## ordered PbS0.75Te0.25 in #9, P1 atomic arrangement with 42% mixed pairs
DFT-PBE results
relative energy E_rel (reference: C2/m ordering): -0.288 meV per atom

## MgNi2O4 in Fd-3m, spins ferromagnetic
DFT (LDA) results
net magnetization: 0.28 μB per atom

## Sr3Ru2O7 in I4/mmm
DFT-PBEsol results
cell parameter a: 3.902 Å
unit cell dimension c: 20.30 Å
ρ: 6.199 g/cm3
nearest-neighbor distance averaged over all atoms: 2.107 Å
min. O–1NN distance: 1.951 Å
longest O–X distance (X = first-shell neighbor): 1.995 Å
experimental value: a = 3.89, c = 20.552 Å (Sr3Ti2O7 type)

## BaMnSb2 in #139
SevenNet-l3i5 (machine-learned potential) results
remark: not the ground state
formation enthalpy: -0.48 eV/atom

## AgNiAl in #160
SevenNet-l3i5 (machine-learned potential) results
single-crystal elastic constant C44: 34.84 GPa
ν (Hill average): 0.397
longitudinal sound speed in the polycrystalline material: 4.740 km s⁻¹
polycrystalline transverse sound velocity: 1.957 km s⁻¹
Debye temperature (elastic): 265.6 K

## Cd6TeS2Se3 in #5
DFT-PBE results
formation enthalpy: -0.65 eV/atom

## PtPd3Si4 in #146, lattice fixed to that of PtNi3Si4
DFT-PBEsol results
DOS within ~0.2 eV of E_F: 0.354 states/eV per atom

## Ti2CoPtSi2 in #11, uniaxially strained by +3.6% along [100]
DFT-PBEsol results
cell parameter a: 6.408 Å
cell parameter along the b axis: 3.662 Å
unit cell dimension c: 7.047 Å
ρ: 8.152 g/cm3
nearest-neighbor distance averaged over all atoms: 2.387 Å
min. Si–1NN distance: 2.232 Å

## NaAg7O4 in #166
mBJ results
effective mass of electrons: 1.02 m_0

## PbRuS4 in #65
DFT-PBE results
mean atomic volume: 22.7 Å³ per atom

## MoSiC2 in #186, uniaxially strained by +1% along [0001]
DFT-PBEsol results
DOS within ~0.2 eV of E_F: 0.446 states/eV per atom
energy relative to the unstrained structure: 1.230 meV per atom
axial stress under uniaxial loading (tensile positive): 3.783 GPa

## YScAlN3 in #44, uniaxially strained by +2.4% along [001]
DFT-r2SCAN results
longest Y–X distance (X = first-shell neighbor): 2.417 Å
average strain perpendicular to the loading direction: -0.506 %

## CuPt in P4/mmm, +2.25% shear strain between [100] and [001]
DFT-r2SCAN results
DOS within ~0.2 eV of E_F: 0.820 states/eV per atom
energy relative to the unstrained structure: 1.932 meV per atom
τ: 2.057 GPa

## aluminium nitride in #216
DFT-PBEsol results
mean high-frequency relative permittivity: 4.639
long-wavelength refractive index n_∞ averaged over polarisation directions: 2.154
optical birefringence (extraordinary minus ordinary): 0.000
experimental value: electronic permittivity 4.2 (zinc blende); AlN (wurtzite, P63mc): refractive index 2.15 (300 K, infrared)

## tetragonal BiOBr in P4/nmm
r2SCAN+D3(BJ) results
cell parameter a: 3.923 Å
unit cell dimension c: 8.166 Å
ρ: 8.058 g/cm3
nearest-neighbor distance averaged over all atoms: 2.609 Å
min. O–1NN distance: 2.326 Å
longest O–X distance (X = first-shell neighbor): 2.326 Å
experimental value: a = 3.926, c = 8.103 Å (PbFCl type, 298 K), density 8.08 g/cm³ (tetragonal, 298 K)

## D023 ZrAl3 in I4/mmm
EAM (force field) results
mean atomic volume: 18.5 Å³ per atom
experimental value: volume 17.34 Å³/atom (diffraction)

## Ga2NP in #156
PET-OMat-S (machine-learned potential) results
remark: doubtful: it includes the strain energy of another functional's geometry
formation enthalpy: 0.04 eV/atom

## gamma′-AlNi3 in Pm-3m, on the lattice of MnNi3
DFT-PBEsol results
net magnetization: 0.17 μB per atom
experimental value: unstrained AlNi3 (L12, Pm-3m): saturation moment per atom 0.0575 μB

## ordered K0.5Li0.5Te in #194
DFT-PBEsol results
ρ: 3.704 g/cm3
nearest-neighbor distance averaged over all atoms: 3.010 Å
cell parameter a: 4.878 Å
unit cell dimension c: 13.10 Å
mean first-shell distance at the Te site: 2.754 Å

## double perovskite strontium magnesium tungstate in #87, -2% (001) biaxial strain
DFT-PBEsol results
energy relative to the unstrained structure: 7.989 meV per atom
mean in-plane stress (negative in compression): -5.271 GPa

## Zn2Cd2SeTe3 in R3m
PET-MAD-S 1.6 (machine-learned potential) results
bulk modulus B_0: 44 GPa

## manganous bromide in #12, 4.5 GPa
rev-vdW-DF2 results
mean atomic volume: 22.9 Å³ per atom

## WMoO4 in Cm, at 4 GPa
rev-vdW-DF2 results
calculated E_g^dir: 1.300 eV

## S in P3221, +0.75% biaxial strain in the (0001) plane
r2SCAN+D4 results
mean atomic volume: 24.5 Å³ per atom
experimental value: unstrained S (Fddd): volume 25.78 Å³/atom (diffraction)